{"compound": "Sr₂HfTiO₆", "space_group": "Amm2, no. 38", "method": "DFT-r2SCAN", "remark": "doubtful", "hole effective mass m_h* harmonically averaged over directions [mₑ]": 1.403}
{"compound": "defect chalcopyrite CdGa₂Te₄", "system": "+3.6% biaxial strain in the (001) plane", "method": "r2SCAN+D3(BJ)", "strain energy [meV/atom]": 8.634, "average of the two in-plane principal stresses (tension taken as positive) [GPa]": 1.136}
{"compound": "InGa₂As₃", "space_group": "Imm2, no. 44", "system": "-0.5% biaxial strain in the (010) plane", "method": "MACE-MPA-0 (machine-learned potential)", "remark": "without LO-TO splitting", "top zone-centre optical mode [cm-1]": 245}
{"compound": "Nb₃Se₂Te₄", "space_group": "P3m1, no. 156", "method": "PBE+D3(BJ)", "formation energy [eV per atom]": -0.5}
{"compound": "TiVO4", "space_group": "P21/c", "method": "DFT-PBEsol", "a [Å]": 5.399, "length of lattice vector b [Å]": 4.564, "c [Å]": 5.395, "theoretical density [g/cm3]": 4.503, "⟨d_NN⟩ [Å]": 1.905, "β angle of the conventional unit cell [°]": 115.4}
{"compound": "ScBa₂BiO₆", "space_group": "P4/mmm, no. 123", "system": "P4/mmm order with 67% unlike pairs", "method": "DFT (LDA)", "remark": "doubtful: it includes the strain energy of another functional's geometry", "E_rel (reference: P4/mmm ordering, 33% unlike pairs) [meV/atom]": -26.95}
{"compound": "HgZnSSe", "space_group": "R3m, no. 160", "method": "SevenNet-l3i5+D3(BJ) (machine-learned potential)", "bulk modulus K [GPa]": 56}
{"compound": "YPaO₄", "space_group": "I4₁/amd, no. 141", "method": "DFT-PBEsol", "bulk modulus K [GPa]": 209}
{"compound": "PdNi3", "space_group": "Cmmm", "experiment": "Ni0.75Pd0.25 (alloy, Fm-3m): saturation moment per atom = 0.59 μB", "method": "DFT-PBEsol", "net magnetization [μB/atom]": 0.6}
{"compound": "TiWAl₂Co₂", "space_group": "C222₁, no. 20", "method": "PET-OMat-S (machine-learned potential)", "formation energy [eV per atom]": -0.3}
{"compound": "PtSSe", "system": "two-dimensional structure", "method": "DFT-PBE", "in-plane ⟨Y_2D⟩ [N/m]": 70.96}
{"compound": "tetragonal ZrAl₃", "experiment": "formation enthalpy = -206.4 kJ/mol, or -0.5348 eV/atom (D023 tetragonal (tI16), 298 K, solution calorimetry in liquid Al)", "method": "PET-MAD-S 1.6 (machine-learned potential)", "formation energy [eV per atom]": -0.5}
{"compound": "Sr2CaTi3O9", "space_group": "P4/mmm", "system": "at 4.5 GPa", "method": "DFT-PBEsol", "remark": "doubtful", "hole effective mass m_h* harmonically averaged over directions [mₑ]": 1.109}
{"compound": "NaBiTi2O6", "space_group": "P4mm", "system": "at 8 GPa", "method": "GLLB-SC", "remark": "doubtful", "electron effective mass m* [mₑ]": 0.90}
{"compound": "VNbAs₂Cl₂", "space_group": "P2/m, no. 10", "system": "+2% biaxial strain in the (010) plane", "method": "DFT-PBEsol", "largest local magnetic moment (spin contribution) [Bohr magnetons]": 1.450, "strain energy [meV/atom]": 4.894, "average of the two in-plane principal stresses (tension taken as positive) [GPa]": 1.962}
{"compound": "ZrTiCu₂", "space_group": "P4mm, no. 99", "method": "DFT-PBEsol", "DOS spin polarization near E_F [%]": -0.24, "largest local magnetic moment (spin contribution) [Bohr magnetons]": 0.687}
{"compound": "B20 CoSi", "space_group": "P213", "system": "+1.6% biaxial strain in the (111) plane", "method": "DFT-PBE", "strain energy [meV/atom]": 7.188, "average of the two in-plane principal stresses (tension taken as positive) [GPa]": 6.272}
{"compound": "GaAl₆PAs₆", "space_group": "Imm2, no. 44", "system": "+4.5% shear strain between [010] and [100]", "method": "PET-OMat-S+D3(BJ) (machine-learned potential)", "strain energy [meV/atom]": 4.007, "stress in shear [GPa]": 1.248}
{"compound": "Na2AgI3", "space_group": "P-3m1", "method": "DFT-PBEsol", "electron effective mass m* [mₑ]": 0.23}
{"compound": "LiPdAl₂", "space_group": "Fm3̄m, no. 225", "system": "at 5 GPa", "experiment": "LiPdAl2 (Fm-3m) at ambient pressure: volume = 13.81 Å³/atom (diffraction)", "method": "DFT-PBEsol", "atomic volume [Å³ per atom]": 13}
{"compound": "cubic CsSrBr₃", "method": "HSE06@PBE", "calculated band gap [eV]": 5.4}
{"compound": "wurtzite InSb", "space_group": "P63mc", "system": "-1% biaxial strain in the (0001) plane", "experiment": "unstrained InSb (F-43m): highest zone-centre phonon = 184.8 cm⁻¹", "method": "DFT-r2SCAN", "remark": "without LO-TO splitting", "top zone-centre optical mode [cm-1]": 180}
{"compound": "tetragonal PbTiO₃", "space_group": "P4mm, no. 99", "system": "+1% biaxial strain in the (001) plane", "method": "PBE0", "calculated E_g (direct) [eV]": 4.038}
{"compound": "zinc blende GeC", "system": "+1% biaxial strain in the (001) plane", "method": "DFT-PBEsol", "electron effective mass m* [mₑ]": 0.32}